Calculated properties

Task: estimate the HSE06 result for AgCu₂S₄Si [I4̄2m, no. 121].
Answer: computed band gap 0.0 eV

Q: What does HSE06 give for ordered PbZr₀.₅Ti₀.₅O₃ [Pm, no. 6]?
A: The computed band gap is 3.9 eV.

Task: estimate the RS-DDH+SOC result for MgAg2SiS4 [I-42m] (at 2 GPa).
Answer: computed band gap 3.0 eV

Q: What does PBEsol give for TaPd2 [Cmcm] (+1.6% biaxial strain in the (001) plane)?
A: The computed band gap is 0.0 eV.

Q: What does PBE0 give for ordered Cd₀.₅Zn₀.₅S₀.₅Se₀.₅ [R3m, no. 160]?
A: The computed band gap is 2.3 eV.
Experiment gives Cd0.5Zn0.5S0.5Se0.5 (wurtzite, P63mc) a band gap of 2.43 eV (film, 300 K, optical transmission).

Task: estimate the r²SCAN result for CdZnGe2Sb4 [I-4].
Answer: computed band gap 0.0 eV

Q: What does LMBJ give for ordered In₀.₅Al₀.₅P₀.₅As₀.₅ [R3m, no. 160] (at 1 GPa)?
A: The computed band gap is 2.1 eV.

Q: What does r2SCAN+rVV10 give for Cu₂GaZn₃ [P4̄m2, no. 115] (on the lattice of Cu2GaAl3)?
A: The computed band gap is 0.0 eV.

Task: estimate the HSE06 result for Rh2PtNiAl4 [R-3m] (+3% shear strain between [1-100] and [0001]).
Answer: computed band gap 0.0 eV

Task: estimate the PBEsol result for O₄SbSc [Cmmm, no. 65].
Answer: computed band gap 1.6 eV

Task: estimate the HSE06 result for RbAs [Cmcm].
Answer: computed band gap 0.0 eV

Task: estimate the AM05 result for rock-salt ZnO [Fm-3m].
Answer: computed band gap 0.9 eV
As measured, ZnO (phase not stated) has a band gap of 3.37 eV (bulk literature value).

Q: What does HSE06 give for AlVO4 [F-43m] (at 3 GPa)?
A: The computed band gap is 5.1 eV.

Q: What does PBEsol give for Cd₃SSn₂Te₄ [R3m, no. 160]?
A: The computed band gap is 0.2 eV.

Q: What does HSEsol give for AlSe₄Ta [P2/c, no. 13]?
A: The computed band gap is 0.0 eV.

Q: What does WC give for O₂SbY₂ [I4/mmm, no. 139] (on the lattice of Y2BiO2)?
A: The computed band gap is 0.0 eV.

Task: estimate the HSE06 result for BLiSe₂ [I4̄2d, no. 122].
Answer: computed band gap 2.8 eV

Task: estimate the r²SCAN result for Ag4Al [Cmmm].
Answer: computed band gap 0.0 eV

Q: What does PBEsol0+SOC give for Rb2LiAgThO4 [Cm]?
A: The computed band gap is 4.4 eV.

Task: estimate the HSE06 result for delta-Al₃Ni₂ [P3̄m1, no. 164].
Answer: computed band gap 0.0 eV

Q: What does r²SCAN give for Al₃In₄P₄Sb₃ [R3m, no. 160]?
A: The computed band gap is 0.0 eV.

Task: estimate the TASK result for LaGaSe2 [P21] (at 1 GPa).
Answer: computed band gap 1.1 eV

Task: estimate the r2SCAN+SOC result for Mo₂NbTi [Imm2, no. 44] (on the lattice of NbWMo2).
Answer: computed band gap 0.0 eV

Task: estimate the HISS result for ordered Lu₂TiMg₀.₅Zn₀.₅N [I4/mmm, no. 139].
Answer: computed band gap 0.0 eV